[HSE06] orthorhombic Sc2TaFe [#44]: cell volume per atom = 18.1 Å³ per atom
[PBEsol] cubic Cs2RbRhO6 [#225], (001) biaxial strain, ε = +1%: cell volume per atom = 18.9 Å³ per atom
[rVV10] monoclinic C16H6Cl2N4 [#14], at a pressure of 6 GPa: cell volume per atom = 9.1 Å³ per atom [expt.: C16H6Cl2N4 (P21/c) at ambient pressure: volume 11.69 Å³/atom (296 K, diffraction)]
[r2SCAN] tetragonal K2SnH5F [#107]: cell volume per atom = 15.5 Å³ per atom
[rev-vdW-DF2] trigonal In4Al2N3Sb3 [#156], at a pressure of 1 GPa: cell volume per atom = 20.5 Å³ per atom
[PBEsol] rhombohedral Na3InCl6 [#148]: cell volume per atom = 25.0 Å³ per atom
[r2SCAN+D3(BJ)] rhombohedral COTe [#160], at a pressure of 2 GPa: cell volume per atom = 22.8 Å³ per atom
[MACE-MPA-0 (machine-learned potential)] B20 MnSi [P213]: cell volume per atom = 11.8 Å³ per atom [expt.: volume 11.84 Å³/atom (diffraction)]
[HSE06] NaLi3Au4Br8 [R-3m], +2.4% biaxial strain in the (0001) plane: cell volume per atom = 30.5 Å³ per atom
[PBEsol] monoclinic MnFe3PtNi [#6]: cell volume per atom = 11.6 Å³ per atom
[r2SCAN] TaTi3C2Si2 [Pmm2]: cell volume per atom = 13.8 Å³ per atom
[PBEsol] rhombohedral Pb6HgSTe6 [#160]: cell volume per atom = 31.3 Å³ per atom
[PBEsol] FePt3 [I4/mmm], +0.75% biaxial strain in the (001) plane: cell volume per atom = 14.4 Å³ per atom [expt.: unstrained FePt3 (Pm-3m): volume 14.42 Å³/atom (diffraction)]
[rev-vdW-DF2] trigonal Pt5SSe4Te5 [#156], (0001) biaxial strain, ε = -0.5%: cell volume per atom = 22.2 Å³ per atom
[PBEsol] monoclinic W10O29 [#10]: cell volume per atom = 13.8 Å³ per atom [expt.: volume 13.67 Å³/atom (diffraction)]
[PET-OMat-S (machine-learned potential)] trigonal LuAgMo2O8 [#164], at a pressure of 20 GPa: cell volume per atom = 13.4 Å³ per atom
[SevenNet-0 (machine-learned potential)] monoclinic Rh6AgCu [#12]: cell volume per atom = 14.4 Å³ per atom
[OFR2] tetragonal Y2Sc2O [#123], at a pressure of 8 GPa: cell volume per atom = 19.4 Å³ per atom
[CHGNet 0.3.0 (machine-learned potential)] Fe2AlB2 MAB phase, (001) biaxial strain, ε = +1.6%: cell volume per atom = 9.3 Å³ per atom [expt.: unstrained Fe2AlB2 (Cmmm): volume 9.28 Å³/atom (diffraction)]
[r2SCAN+D3(BJ)] C6H9N3S2 [P21], +2.4% biaxial strain in the (001) plane: cell volume per atom = 12.1 Å³ per atom
[PBEsol] rhombohedral CdSc2SnO6 [#146], +0.5% axial strain in the [0001] direction: cell volume per atom = 12.3 Å³ per atom
[PET-OMat-S (machine-learned potential)] tetragonal YCoIn5 [#123], +2.4% axial strain in the [001] direction: cell volume per atom = 22.8 Å³ per atom
[PBEsol] orthorhombic FePt2Pd [#47]: cell volume per atom = 14.1 Å³ per atom
[PBEsol] tetragonal Cr4Ru [#87], (100) biaxial strain, ε = -2%: cell volume per atom = 11.4 Å³ per atom
[PBEsol] tetragonal Ta4N5 [#87]: cell volume per atom = 11.0 Å³ per atom
[HSE06] tetragonal RbKP6 [#125]: cell volume per atom = 33.6 Å³ per atom
[r2SCAN-L] CuIn2AsSe2 [I-4m2]: cell volume per atom = 26.2 Å³ per atom
[PET-OMat-S (machine-learned potential)] orthorhombic BaSrMgS2I2 [#65]: cell volume per atom = 31.4 Å³ per atom
[PBEsol] trigonal TiW2CrCo8 [#156]: cell volume per atom = 11.4 Å³ per atom
[r2SCAN] Sr2TeSe2 [I4/mmm]: cell volume per atom = 31.2 Å³ per atom
[r2SCAN] hexagonal Ti2GeN [#194]: cell volume per atom = 12.8 Å³ per atom
[HSE06] tetragonal Ba3GeS4 [#123]: cell volume per atom = 30.1 Å³ per atom